DFT results

Calculations on rock-salt niobium carbide (space group Fm-3m) with optB88-vdW yield a calculated band gap of 0.0 eV. Experiment gives it a band gap of 0 eV (NaCl type, a metal, no gap).
Calculations on cobalt distannide (CoSn2) (space group I4/mcm) (under uniaxial strain of +2.4% in the [100] direction) with HSE yield a calculated band gap of 0.0 eV.
With HSE, we obtain for AlGaSTe2 (space group Cc) a calculated band gap of 2.6 eV.
Calculations on NaAgAlF6 (space group C2) with HSE yield a calculated band gap of 0.0 eV.
With r²SCAN, we obtain for Ta2VCu (space group P42/mmc) a calculated band gap of 0.0 eV.
Calculations on PbWF6 (space group P312) with HSE yield a calculated band gap of 0.0 eV.
With HSE12, we obtain for MgSc3O (space group Pm-3m) (+3% shear deformation between [110] and [001]) a calculated band gap of 0.0 eV.
With optPBE-vdW, we obtain for Sn7S2Se2Te3 (space group C2/m) a calculated band gap of 0.0 eV.
Calculations on Hf2TiSe6 (space group R-3) ((0001) plane strained biaxially by -3%) with HSE06+D3(BJ) yield a calculated band gap of 0.0 eV.
With HISS, we obtain for InBiO4 (space group Cmmm) a calculated band gap of 2.2 eV.
Calculations on BeSe (space group P42/mnm) with N12 yield a calculated band gap of 2.9 eV. Experiment gives BeSe (F-43m) a band gap of 4.2 eV.
With GGA-PBEsol, we obtain for PtAu (space group P4/nmm) a calculated band gap of 0.0 eV. Experimentally, Au0.5Pt0.5 (alloy) has a band gap of 0 eV (metallic, no gap).
With r²SCAN, we obtain for Na2PdC2 (space group P-3m1) (-1.2% uniaxial strain along [0001]) a calculated band gap of 0.9 eV. In experiments on unstrained Na2PdC2 (P-3m1), the smallest direct gap is 2.09 eV (powder, diffuse reflectance).
Calculations on LuNi3Cu2 (space group P6/mmm) with r²SCAN yield a calculated band gap of 0.0 eV.
Calculations on Sc4NSe3 (space group Cmmm) with LDA yield a calculated band gap of 0.0 eV.
With LDA, we obtain for SnPb3Se2Te2 (space group Fmm2) a calculated band gap of 0.0 eV.